First-principles data

rev-vdW-DF2 gives hexagonal Rh3AlBi2 (space group P-62m) a calculated band gap of 0.00 eV.

DFT (r2SCAN) gives tetragonal Ti4SbN4 (space group I4/mmm) a calculated band gap of 0.00 eV.

TASK gives hexagonal silicon monophosphide (space group P63/mmc) a calculated band gap of 0.89 eV. In experiments on SiP (Cmc21), the band gap is 1.71 eV.

hybrid DFT (HSE06) predicts that tetragonal Li2HfTiIr2GeSi (space group P-4m2) has a calculated band gap of 1.73 eV.

hybrid DFT (HSE06) gives tetragonal TlAlSe2 (space group I4/mcm) a calculated band gap of 0.99 eV.

DD-r2SCANH with spin-orbit coupling predicts that cubic InAl3N4 (space group P-43m) has a calculated band gap of 4.45 eV.

DD-r2SCANH with spin-orbit coupling gives Nb3TeI3Cl4 (space group P3m1) a calculated band gap of 1.59 eV.

G0W0 with spin-orbit coupling gives triclinic Tl2ReTcS4 (space group P1) a calculated band gap of 1.11 eV.

hybrid DFT (HSE06) predicts that trigonal SnGeSiO6 (space group P312) has a calculated band gap of 4.21 eV.

HSE06+D3 gives orthorhombic LuIrSe2S (space group Pnma) a calculated band gap of 1.79 eV.

DD-r2SCANH with spin-orbit coupling predicts that orthorhombic RbCuTeS3 (space group Pbca) has a calculated band gap of 2.18 eV. Experiment gives RbCuTeS3 (P21/c) a band gap of 1.95 eV.

DD-RSH-CAM with spin-orbit coupling gives Rb2SnTe4 (space group Pnma) a calculated band gap of 1.28 eV.

hybrid DFT (HSE06) gives SiO2 (space group P212121) a calculated band gap of 7.50 eV. In the lab, SiO2 (amorphous) shows a band gap of 8.9 eV (approximate).

hybrid DFT (HSE06) predicts that cubic Pa3Rh3Sb4 (space group I-43d) has a calculated band gap of 0.91 eV.

hybrid DFT (HSE06) predicts that hexagonal ruthenium monosulfide (space group P63/mmc) has a calculated band gap of 0.00 eV.

hybrid DFT (HSE06) gives cubic Na4Ni2Si19 (space group P4232) a calculated band gap of 0.00 eV.

hybrid DFT (HSE06) gives Pt3GeO8 (space group P2/m) a calculated band gap of 1.68 eV.

hybrid DFT (HSE06) gives rhombohedral yttrium triiodide (space group R-3c) a calculated band gap of 3.47 eV.

DFT (r2SCAN) predicts that tetragonal K3SrTe (space group P4/nmm) has a calculated band gap of 0.00 eV.

HSEsol gives Rb2Sn4TeBr8 (space group I4/m) a calculated band gap of 2.73 eV.

hybrid DFT (HSE06) gives orthorhombic chromium dichloride (space group Pnnm) a calculated band gap of 3.66 eV.

DFT (r2SCAN) gives orthorhombic LiIn3AlGeSb3 (space group Pmn21) a calculated band gap of 0.49 eV.

hybrid DFT (HSE06) predicts that tetragonal TlYTe4 (space group P4/nmm) has a calculated band gap of 0.00 eV.

hybrid DFT (HSE06) gives monoclinic Li6C3Cl2 (space group P21/c) a calculated band gap of 3.21 eV.